We ran RPBE on orthorhombic CaPtO3 (#63) and found that its C33 is 272 GPa, its C44 is 52.6 GPa and its C66 is 58.4 GPa. Experiment gives MgCO3 (R-3c) a C33 of 153.7 GPa (Brillouin spectroscopy), a C44 of 54.8 GPa (ultrasonic) and a C66 of 93 GPa (Brillouin scattering). When magnesite (MgCO3) (#167) is calculated with optB88-vdW, the C33 is 153 GPa, the C44 is 56.3 GPa and the C66 is 92.2 GPa.